When Cd2Si2AsP3 in C2, monoclinic is calculated with DD-r2SCANH, the theoretical smallest direct gap is 2.001 eV.

When SnNiCuAgTe4 in I-4, tetragonal is calculated with MACE-MPA-0 (machine-learned potential), the bulk modulus is 46 GPa.

We ran Hartree-Fock on In2Al2As3P in Pmm2 and found that its theoretical band gap is 7.12 eV.

When YCa2Ba in P4/mmm, tetragonal is calculated with rMS-RPBEl (remark: doubtful: it includes the strain energy of another functional's geometry), the formation energy is 0.13 eV/atom.

When ordered Ge0.5Sn0.5 in Pmma, orthorhombic is calculated with PET-OMAD-S (machine-learned potential), the elastic Debye temperature is 220.8 K.

When CaAg4Sb2 in R-3m is calculated with DFT-PBEsol, the elastic constant C33 is 81.49 GPa, the elastic constant C44 is 13.69 GPa, the Poisson's ratio (Hill average) is 0.382, the longitudinal speed of sound in a polycrystal is 3.311 km/s, the transverse speed of sound in a polycrystal is 1.446 km/s and the elastic Debye temperature is 175.4 K.

When V2W in I4_1/amd, tetragonal is calculated with OFR2, the density of states within about 0.4 eV of the Fermi level is 0.635 states/eV per atom.

We ran DFT-r2SCAN on Cd3BeSe2Te2 in Pmm2, orthorhombic and found that its lowest optical phonon at the zone centre (negative if imaginary) is 29.75 cm⁻¹.

We ran GFN1-xTB (tight binding) on SnSi2Ge3 in Cm (+1% biaxial strain in the (001) plane) and found that its energy relative to the unstrained cell is 1.778 meV/atom and its mean in-plane stress, positive in tension is 1.153 GPa.

We ran DFT-PBEsol on AuWTi2 in Ama2, orthorhombic and found that its bulk modulus is 195 GPa.

We ran vdW-DF-cx on InAg3Au2 in P-6m2, hexagonal and found that its theoretical band gap is 0.00 eV.

We ran GLLB-SC on Mg4PbSe5 in Imm2, orthorhombic (on the lattice of PbCd4Se5) and found that its theoretical smallest direct gap is 3.468 eV.

We ran SevenNet-0 (machine-learned potential) on Zr3BN in R32, rhombohedral and found that its lowest optical phonon at the zone centre (negative if imaginary) is 100.9 cm⁻¹.

When CrB-type AlZr in Cmcm, orthorhombic is calculated with DFT-r2SCAN (remark: without LO-TO splitting), the highest zone-center phonon is 396 cm-1.

When PdMgSn in F-43m is calculated with DFT (LDA), the lowest optical phonon at the zone centre (negative if imaginary) is 159.9 cm⁻¹.

When ReTaS3Se in P3m1, trigonal is calculated with rVV10, the formation energy is -0.65 eV/atom.

When AlNaSbH in R3m, rhombohedral is calculated with DFT-PBEsol, the volume is 23.1 Å³/atom.

We ran PBEsol+D3(BJ) on η-AuSn4 in Ccce and found that its density of states within about 0.2 eV of the Fermi level is 0.418 states/eV per atom.

When As2OS2 in P1, triclinic is calculated with rVV10, the theoretical band gap is 0.92 eV.

We ran DFT-PBEsol on Ca2Au2AsBi in P3m1, trigonal and found that its volume is 23.2 Å³/atom.

As measured, TiF2 (Fm-3m) has a volume of 11.42 Å³/atom (diffraction). We ran r2SCAN+rVV10 on TiF2 in R3m, rhombohedral and found that its volume is 11.3 Å³/atom.

We ran DFT-HSE06 on Ga2Zn2MgBa in P-3m1, trigonal and found that its formation energy is -0.31 eV/atom.

When Al2Pd in Fm-3m, cubic is calculated with DFT-r2SCAN, the volume is 17.1 Å³/atom.

We ran DFT-HSE06 on YRbTe2 in R3m, rhombohedral and found that its theoretical smallest direct gap is 2.774 eV.

When PbBaSO6 in P312, trigonal is calculated with DFT-PBEsol, the shear modulus (Hill average) is 35.12 GPa, the Young's modulus (Hill average) is 93.75 GPa, the elastic constant C11 is 186.7 GPa, the elastic constant C12 is 111.2 GPa and the elastic constant C13 is 50.48 GPa.

We ran WC on HgNaCsSe2 in I-4m2, tetragonal and found that its bulk modulus is 21 GPa.

We ran DFT-HSE06 on Ga3BP4 in P-4m2, tetragonal (+2.25% biaxial strain in the (001) plane, other dimensions held) and found that its theoretical smallest direct gap is 1.443 eV, its energy relative to the unstrained cell is 12.55 meV/atom and its mean in-plane stress, positive in tension is 4.743 GPa.

We ran DFT-PBEsol on YGaO2Se in P4mm and found that its theoretical band gap is 1.00 eV.

We ran PET-OMAD-S (machine-learned potential) on GaCdPdBa in R3m, rhombohedral (remark: without LO-TO splitting) and found that its highest zone-center phonon is 175 cm-1.

When Pt2PdCu3 in P4/mmm is calculated with MACE-MPA-0 (machine-learned potential), the lowest optical phonon at the zone centre (negative if imaginary) is 65.69 cm⁻¹.

When Ir3Ru in Pmmm, orthorhombic is calculated with HSE12 (remark: doubtful: it includes the strain energy of another functional's geometry), the energy relative to the I4/mmm structure is 1.09 meV/atom.

We ran DFT-PBEsol on Zr3In2Si in P4/mmm (on the lattice of Zr3In2Al) and found that its density of states within about 0.2 eV of the Fermi level is 0.611 states/eV per atom, its Drude plasma energy (mean over directions) is 4.229 eV, its Drude plasma energy (in the basal plane) is 4.967 eV, its Drude plasma energy (along c) is 2.075 eV, its resistivity times mean free path, ρλ (mean over directions) is 15.25 10⁻¹⁶ Ω m² and its resistivity times mean free path, ρλ (in the basal plane) is 11.22 10⁻¹⁶ Ω m².